{"formula": "ZrTaN₃", "sg": "Pnma, no. 62", "case": "ruthenium at the tantalum position, 1-in-8 replacement", "xc": "r2SCAN meta-GGA", "a-axis length [Å]": 5.710, "b-axis lattice constant [Å]": 3.086, "c lattice constant [Å]": 12.08, "mean dopant-site bond length (CN = 7) [Å]": 2.154, "ΔV_atom/V_atom [%]": -0.765}
{"formula": "Y₂PdIn₈", "sg": "P2/m, no. 10", "xc": "r2SCAN meta-GGA", "a-axis length [Å]": 6.613, "b-axis lattice constant [Å]": 12.04, "c lattice constant [Å]": 10.38}
{"formula": "ScHf₃Ir₁₂", "sg": "P4/mmm, no. 123", "xc": "r2SCAN meta-GGA", "a-axis length [Å]": 3.938, "c lattice constant [Å]": 15.73}
{"formula": "Ba₃MoO₆", "sg": "R3̄, no. 148", "case": "fluorine at the oxygen position (site 1 of 2), 1-in-24 replacement", "xc": "HSE06 hybrid DFT", "a-axis length [Å]": 10.28, "c lattice constant [Å]": 12.04, "avg. dopant–NN distance [Å]": 2.491, "ΔV_atom/V_atom [%]": 0.791}
{"formula": "CuI₂O₆", "sg": "P2₁, no. 4", "xc": "r2SCAN meta-GGA", "a-axis length [Å]": 5.598, "b-axis lattice constant [Å]": 5.124, "c lattice constant [Å]": 9.277}
{"formula": "CuAlSeTe", "sg": "Cc", "xc": "HSE06 hybrid DFT", "a-axis length [Å]": 8.276, "b-axis lattice constant [Å]": 8.277, "c lattice constant [Å]": 7.037, "density ρ [g/cm3]": 5.000, "avg. NN distance r_NN [Å]": 2.473, "conventional-cell β [deg]": 125.0}
{"formula": "ZnIn₃AsTe₄", "sg": "P1, no. 1", "case": "copper at the zinc position, 1-in-4 replacement", "xc": "r2SCAN meta-GGA", "a-axis length [Å]": 6.166, "b-axis lattice constant [Å]": 7.553, "c lattice constant [Å]": 7.566, "mean dopant-site bond length (CN = 4) [Å]": 2.537, "ΔV_atom/V_atom [%]": -0.995}
{"formula": "Ti₅V₃C₂N₂", "sg": "Cm, no. 8", "case": "boron at the carbon position (next to 3 Ti and 3 V), 1-in-4 replacement", "xc": "r2SCAN meta-GGA", "a-axis length [Å]": 6.962, "b-axis lattice constant [Å]": 6.857, "c lattice constant [Å]": 6.054, "mean dopant-site bond length (CN = 6) [Å]": 2.109, "ΔV_atom/V_atom [%]": 1.111}
{"formula": "TiTaAlN", "sg": "P-6m2", "xc": "r2SCAN meta-GGA", "a-axis length [Å]": 2.987, "c lattice constant [Å]": 13.91, "density ρ [g/cm3]": 8.342, "avg. NN distance r_NN [Å]": 2.287, "minimum interatomic distance [Å]": 2.073}
{"formula": "Zn4O3S", "sg": "I-42m", "case": "As substituting for S, 1 in 4", "xc": "r2SCAN meta-GGA", "a-axis length [Å]": 4.784, "c lattice constant [Å]": 9.522, "mean dopant-site bond length (CN = 4) [Å]": 2.348, "ΔV_atom/V_atom [%]": 1.091}
{"formula": "Y₂CI₂", "sg": "R3̄m, no. 166", "case": "silicon at the carbon position, 1-in-7 replacement", "xc": "r2SCAN+D3(BJ)", "a-axis length [Å]": 3.906, "c lattice constant [Å]": 31.46, "mean dopant-site bond length (CN = 6) [Å]": 2.791, "ΔV_atom/V_atom [%]": 2.782}
{"formula": "WMoS3Se", "sg": "Pmc21", "case": "Sb substituting for S (site 3 of 3), 1 in 12", "xc": "r2SCAN+D3(BJ)", "a-axis length [Å]": 3.216, "b-axis lattice constant [Å]": 5.562, "c lattice constant [Å]": 12.86, "mean dopant-site bond length (CN = 3) [Å]": 2.758, "ΔV_atom/V_atom [%]": 3.119}
{"formula": "HgZn₃Te₄", "sg": "Pmn2₁, no. 31", "case": "sulfur at the tellurium position (site 1 of 3), 1-in-16 replacement", "xc": "r2SCAN meta-GGA", "a-axis length [Å]": 8.713, "b-axis lattice constant [Å]": 7.532, "c lattice constant [Å]": 7.186, "mean dopant-site bond length (CN = 4) [Å]": 2.461, "ΔV_atom/V_atom [%]": -2.145}
{"formula": "Zn₁₄FeS₆Se₉", "sg": "P1, no. 1", "xc": "HSE06 hybrid DFT", "a-axis length [Å]": 6.857, "b-axis lattice constant [Å]": 9.684, "c lattice constant [Å]": 10.46}
{"formula": "ZrCuGeAs", "sg": "P4/nmm, no. 129", "xc": "r2SCAN meta-GGA", "a-axis length [Å]": 3.712, "c lattice constant [Å]": 9.665, "measured": "a = 3.716, c = 9.564 Å (single crystal, single-crystal X-ray diffraction)"}
{"formula": "MgCdHg₆S₈", "sg": "P4̄2m, no. 111", "case": "bromine at the sulfur position (next to 1 Cd and 3 Hg), 1-in-16 replacement", "xc": "r2SCAN meta-GGA", "a-axis length [Å]": 5.943, "c lattice constant [Å]": 11.86, "mean dopant-site bond length (CN = 4) [Å]": 2.948, "ΔV_atom/V_atom [%]": 2.640}
{"formula": "Ir₄CuGa₃", "sg": "Fmmm, no. 69", "xc": "r2SCAN meta-GGA", "a-axis length [Å]": 6.004, "b-axis lattice constant [Å]": 6.013, "c lattice constant [Å]": 12.00, "density ρ [g/cm3]": 15.96, "avg. NN distance r_NN [Å]": 2.576, "mean bond length at the Ga site for 8-fold coordination [Å]": 2.600}
{"formula": "Sc2VIr5B2", "sg": "P4/mbm", "case": "Ru substituting for Ir (4-fold site), 1 in 20", "xc": "r2SCAN meta-GGA", "a-axis length [Å]": 9.397, "c lattice constant [Å]": 3.037, "mean dopant-site bond length (CN = 4) [Å]": 2.223, "ΔV_atom/V_atom [%]": -0.343}
{"formula": "Ti₃Pd₅", "sg": "P4/mmm, no. 123", "xc": "r2SCAN meta-GGA", "a-axis length [Å]": 3.276, "c lattice constant [Å]": 11.45, "measured": "a = 3.263, c = 11.436 Å (tetragonal tP8)"}
{"formula": "PtZn₂Al", "sg": "P6₃/mmc, no. 194", "xc": "r2SCAN meta-GGA", "a-axis length [Å]": 4.221, "c lattice constant [Å]": 8.011}
{"formula": "Rb₂SnSb₂", "sg": "C2/c, no. 15", "case": "silicon at the antimony position, 1-in-12 replacement", "xc": "HSE06 hybrid DFT", "a-axis length [Å]": 10.82, "b-axis lattice constant [Å]": 14.93, "c lattice constant [Å]": 7.476, "mean dopant-site bond length (CN = 2) [Å]": 2.659, "ΔV_atom/V_atom [%]": -0.875}
{"formula": "monoclinic aluminum niobate", "case": "cadmium at the aluminum position, 1-in-6 replacement", "xc": "HSE06 hybrid DFT", "a-axis length [Å]": 12.36, "b-axis lattice constant [Å]": 3.779, "c lattice constant [Å]": 6.567, "mean dopant-site bond length (CN = 6) [Å]": 2.189, "ΔV_atom/V_atom [%]": 4.348}
{"formula": "GaB₃N₂P₂", "sg": "Cm, no. 8", "case": "zinc at the gallium position (3-fold site), 1-in-4 replacement", "xc": "r2SCAN+D3(BJ)", "remark": "doubtful: a label or description may not fit the structure that was computed", "a-axis length [Å]": 11.97, "b-axis lattice constant [Å]": 2.891, "c lattice constant [Å]": 10.14}
{"formula": "HfTaSSe₃", "sg": "P3m1, no. 156", "xc": "r2SCAN+D3(BJ)", "a-axis length [Å]": 3.590, "c lattice constant [Å]": 12.27}
{"formula": "HfPtSi", "sg": "Pnma, no. 62", "case": "tin at the silicon position, 1-in-8 replacement", "xc": "r2SCAN meta-GGA", "a-axis length [Å]": 6.616, "b-axis lattice constant [Å]": 3.930, "c lattice constant [Å]": 7.585, "mean dopant-site bond length (CN = 9) [Å]": 2.780, "ΔV_atom/V_atom [%]": 2.716}
{"formula": "monoclinic Nb₆C₅", "case": "cadmium at the niobium position (site 2 of 2), 1-in-18 replacement", "xc": "r2SCAN meta-GGA", "a-axis length [Å]": 5.520, "b-axis lattice constant [Å]": 9.527, "c lattice constant [Å]": 5.510, "mean dopant-site bond length (CN = 5) [Å]": 2.474, "ΔV_atom/V_atom [%]": 1.331}
{"formula": "Ru9Ir", "sg": "P-6m2", "xc": "r2SCAN meta-GGA", "a-axis length [Å]": 2.707, "c lattice constant [Å]": 21.37}
{"formula": "SnGe₅Si₈", "sg": "Cm, no. 8", "xc": "r2SCAN meta-GGA", "a-axis length [Å]": 17.26, "b-axis lattice constant [Å]": 3.955, "c lattice constant [Å]": 9.686}
{"formula": "α-MoO3", "sg": "Pnma", "case": "Au substituting for Mo, 25% Au", "xc": "r2SCAN+rVV10", "a-axis length [Å]": 13.26, "b-axis lattice constant [Å]": 3.778, "c lattice constant [Å]": 3.901, "mean dopant-site bond length (CN = 4) [Å]": 1.942, "ΔV_atom/V_atom [%]": -1.262}
{"formula": "Ba₂Pt₄Ga₃Sb", "sg": "C222, no. 21", "case": "yttrium at the barium position, 1-in-6 replacement", "xc": "r2SCAN meta-GGA", "a-axis length [Å]": 6.414, "b-axis lattice constant [Å]": 6.558, "c lattice constant [Å]": 10.16, "mean dopant-site bond length (CN = 18) [Å]": 3.439, "ΔV_atom/V_atom [%]": -1.767}
{"formula": "M'-yttrium tantalate", "sg": "P2/c, no. 13", "xc": "HSE06 hybrid DFT", "a-axis length [Å]": 5.111, "b-axis lattice constant [Å]": 5.475, "c lattice constant [Å]": 5.291, "conventional-cell β [deg]": 96.51, "measured": "a = 5.295, b = 5.46, c = 5.108 Å (M' monoclinic, 300 K, P2/a setting, powder XRD, on the paper's own axes)"}
{"formula": "CsRbK₂Cl₄", "sg": "P2/m, no. 10", "xc": "r2SCAN meta-GGA", "a-axis length [Å]": 8.008, "b-axis lattice constant [Å]": 4.613, "c lattice constant [Å]": 8.076}